DFT results

- MgGeN₂ in R-3m, (0001) in-plane biaxial strain of -2%: DFT (PBEsol) (remark: without LO-TO splitting) maximum zone-center phonon frequency (no LO-TO splitting) 700 cm^-1
- SnGeO₄ in Cmmm, uniaxial [100] strain of +1.6%: DFT-LDA (remark: without LO-TO splitting) maximum zone-center phonon frequency (no LO-TO splitting) 793 cm^-1
- PbHgZnS₃ in P3m1: MACE-MPA-0 (machine-learned potential) (remark: without LO-TO splitting) maximum zone-center phonon frequency (no LO-TO splitting) 292 cm^-1
- Al₂PSb in R3m: DFT (PBEsol) (remark: without LO-TO splitting) maximum zone-center phonon frequency (no LO-TO splitting) 414 cm^-1
- MgCd₂SeTe₂ in Cm, uniaxial [010] strain of -1.5%: DFT (PBEsol) (remark: without LO-TO splitting) maximum zone-center phonon frequency (no LO-TO splitting) 280 cm^-1
- Mg₂Co in P6₂22: SevenNet-l3i5 (machine-learned potential) (remark: without LO-TO splitting) maximum zone-center phonon frequency (no LO-TO splitting) 266 cm^-1
- Cd2SSe, sheet, on the lattice of Sn2SSe: WC (remark: without LO-TO splitting) maximum zone-center phonon frequency (no LO-TO splitting) 269 cm^-1
- Fe₂Co₃Ni₃ in Pmmm: PET-OMat-S (machine-learned potential) (remark: without LO-TO splitting) maximum zone-center phonon frequency (no LO-TO splitting) 276 cm^-1
- Cd₂In₃GaO₈ in R-3m: MACE-MPA-0 (machine-learned potential) (remark: without LO-TO splitting) maximum zone-center phonon frequency (no LO-TO splitting) 590 cm^-1
- HgAgO in F-43m: DFT (PBE) (remark: without LO-TO splitting) maximum zone-center phonon frequency (no LO-TO splitting) 122 cm^-1
- wurtzite SnC: DFT (PBEsol) (remark: without LO-TO splitting) maximum zone-center phonon frequency (no LO-TO splitting) 641 cm^-1
- MgZnO₂ in R-3m: MACE-MPA-0 (machine-learned potential) (remark: without LO-TO splitting) maximum zone-center phonon frequency (no LO-TO splitting) 512 cm^-1
- Al₄Se₃S in P3m1: PET-MAD-S 1.6+D3(BJ) (machine-learned potential) (remark: without LO-TO splitting) maximum zone-center phonon frequency (no LO-TO splitting) 454 cm^-1
- Ga₃AlP₃Sb in Amm2: DFT-LDA (remark: without LO-TO splitting) maximum zone-center phonon frequency (no LO-TO splitting) 450 cm^-1
- rock-salt ZrN, (001) in-plane biaxial strain of +2.4%: DFT (PBEsol) (remark: without LO-TO splitting) maximum zone-center phonon frequency (no LO-TO splitting) 516 cm^-1
- W₃GeV₅ in Fmm2: SevenNet-0 (machine-learned potential) (remark: without LO-TO splitting) maximum zone-center phonon frequency (no LO-TO splitting) 226 cm^-1
- argutite (GeO₂), uniaxial [001] strain of +1.5%: DFT (PBEsol) (remark: without LO-TO splitting) maximum zone-center phonon frequency (no LO-TO splitting) 814 cm^-1 [experimental value: unstrained GeO2 (rutile-type, P42/mnm): highest zone-centre phonon = 873 cm⁻¹ (300 K, micro-Raman spectroscopy)]
- KRbAu2 in Fm-3m, -1.6% biaxial strain in the (001) plane: MACE-MPA-0 (machine-learned potential) (remark: without LO-TO splitting) maximum zone-center phonon frequency (no LO-TO splitting) 100 cm^-1
- Li₂MgTa₂O₇ in I4/mmm: SevenNet-l3i5+D3(BJ) (machine-learned potential) (remark: without LO-TO splitting) maximum zone-center phonon frequency (no LO-TO splitting) 815 cm^-1
- tetragonal WSi2 in I4/mmm: PET-OMat-S (machine-learned potential) (remark: without LO-TO splitting) maximum zone-center phonon frequency (no LO-TO splitting) 434 cm^-1 [experimental value: WSi2 (I4/mmm): highest zone-centre phonon = 450 cm⁻¹ (film, Raman scattering)]
- HfNiSi in F-43m: MACE-MPA-0 (machine-learned potential) (remark: without LO-TO splitting) maximum zone-center phonon frequency (no LO-TO splitting) 295 cm^-1
- CO₂ in P3₂21: PET-OMat-S (machine-learned potential) (remark: without LO-TO splitting) maximum zone-center phonon frequency (no LO-TO splitting) 1153 cm^-1 [experimental value: CO2 (alpha-CO2 (cubic), Pa-3): highest zone-centre phonon = 2344 cm⁻¹ (film, 65 K, infrared transmission spectroscopy)]
- InGaP₂ in P3m1, lattice fixed to that of InGaAs₂: DFT-LDA (remark: without LO-TO splitting) maximum zone-center phonon frequency (no LO-TO splitting) 308 cm^-1 [experimental value: unstrained InGaP2 (alloy, F-43m): highest zone-centre phonon = 372 cm⁻¹ (infrared transmission)]
- cubic SrZrO₃ in Pm-3m, at p = 5 GPa: RPBE (remark: without LO-TO splitting) maximum zone-center phonon frequency (no LO-TO splitting) 567 cm^-1